First-principles data

rhombohedral RuCoNi2Si8 [R3m, No. 160], external pressure of 8 GPa; DFT-PBEsol; density of states within about 0.4 eV of the Fermi energy 0.253 states/eV per atom
rhombohedral Cs2TeCl3Br3 [R3m, No. 160]; DFT-PBEsol; lowest q = 0 optical phonon frequency ν_opt (minus sign if imaginary) 29.43 1/cm
Ti4Ga3Al [Pmmm]; rSCAN; calculated energy band gap 0.00 eV
monoclinic ordered Si0.5Ge0.5O2 [P2_1/c, No. 14], (001) biaxial strain, ε∥ = +2.25%, ε⊥ = 0; PET-OMat-S (machine-learned potential); strain energy per atom 13.30 meV/atom; mean in-plane normal stress in the tension-positive convention 10.00 GPa
orthorhombic CaCeCuO4 [Aem2, No. 39], +1% biaxial strain parallel to (001); MACE-MPA-0 (machine-learned potential); strain energy per atom 1.330 meV/atom; mean in-plane normal stress in the tension-positive convention 1.629 GPa
orthorhombic ordered ZnS0.5Se0.5 [Pmn2_1, No. 31]; revPBE; calculated min. direct gap 1.536 eV
monoclinic W3MnCo4P4 [Pm, No. 6]; DFT-PBEsol; density of states within about 0.4 eV of the Fermi energy 0.723 states/eV per atom; DOS spin polarization near EF -0.38 %; max. atomic spin moment ms 2.518 μ_B
trigonal Hf2MoCN2 [P-3m1, No. 164]; DFT-r2SCAN; formation enthalpy -1.17 eV per atom
M-yttrium orthoniobate; DFT-PBEsol; volume per atom 12.1 Å^3/atom; vs measured: volume 12.36 Å³/atom (diffraction)
monoclinic cupric chloride [P2_1/c, No. 14]; DFT-r2SCAN; calculated energy band gap 0.00 eV
trigonal ZnTiBi2 [P3m1, No. 156]; DFT-PBE; volume per atom 30.8 Å^3/atom
zabuyelite (Li2CO3) [C2/c]; PBE+D4; electron band mass 2.12 m0
tetragonal MgSnO2 [P4mm, No. 99]; rev-vdW-DF2; calculated energy band gap 1.78 eV
cubic perovskite BaNbO3 [Pm-3m], -3% biaxial strain in the (001) plane; TPSS; density of states within about 0.2 eV of the Fermi energy 0.228 states/eV per atom
Ba2SnTiO6 [Amm2], +0.5% biaxial strain in the (001) plane; DFT-PBEsol; longest Ti–neighbour distance in the first coordination sphere 1.960 Å; strain along the (001) plane normal -0.306 %
rhombohedral ordered InGa0.5Al0.5S3 [R3, No. 146]; MACE-MPA-0 (machine-learned potential); formation enthalpy -0.62 eV per atom